Calculated properties

With GGA-PBEsol, we obtain for lutetium aluminum niobium oxide (LuAlNb2O8) [Cm, No. 8] a static dielectric constant of 18.2. With HSE, we obtain for rubidium iron fluoride (RbFeF6) [R-3m, No. 166] (in the RbRuF6 lattice) a largest spin moment on one atom of 2.626 μB. With GGA-PBEsol, we obtain for MoMn2Al intermetallic [Fm-3m, No. 225] (biaxial ε∥ = -3%, (001) plane) a density of states within about 0.2 eV of the Fermi level of 0.819 states/eV per atom, a mean Fermi velocity of 2.438 10⁵ m/s, a spin polarisation near the Fermi level of -58.90 %, a largest spin moment on one atom of 0.595 μB, an energy relative to the unstrained cell of 28.16 meV/atom and a mean in-plane stress, positive in tension of -12.16 GPa. Calculations on Ti2Rh intermetallic [I4/mmm, No. 139] (biaxial ε∥ = -0.5%, (100) plane) with HSE yield a volume of 15.0 Å³/atom. With r²SCAN50, we obtain for strontium plumbate [I4/mcm, No. 140] a computed band gap of 3.72 eV. When SrPbO3 (Pnma) is measured, the band gap is 1.76 eV (optical). With CHGNet 0.3.0 (machine-learned potential), we obtain for VFe3 intermetallic [Pm-3m, No. 221] (+0.5% uniaxial strain parallel to [111]) (remark: without LO-TO splitting) a highest zone-center phonon of 257 cm-1. Calculations on Pd5PtSn2 intermetallic [I4/mmm, No. 139] with revTPSS yield a density of states within about 0.4 eV of the Fermi level of 0.410 states/eV per atom. Calculations on SiSn [P-6m2, No. 187] (biaxial ε∥ = -1%, (0001) plane) with WC (remark: doubtful: the gap is so narrow that the bands may be crossed or inverted) yield a computed smallest direct gap of 0.222 eV. With GGA-PBEsol, we obtain for potassium barium titanium oxide (KBaTi2O6) [Pmm2, No. 25] a volume of 12.3 Å³/atom. With PET-MAD-S 1.6 (machine-learned potential), we obtain for Li2CdCl2Br2 [Cmmm, No. 65] a volume of 22.6 Å³/atom. With GGA-PBEsol, we obtain for aluminum indium selenide (Al3InSe4) [Pm-3m, No. 221] (+0.8% uniaxial strain parallel to [110]) (remark: doubtful) a density of states within about 0.2 eV of the Fermi level of 0.494 states/eV per atom. With rMS-RPBEl, we obtain for Ca3SbIBr2 [P4/mmm, No. 123] a volume of 36.1 Å³/atom.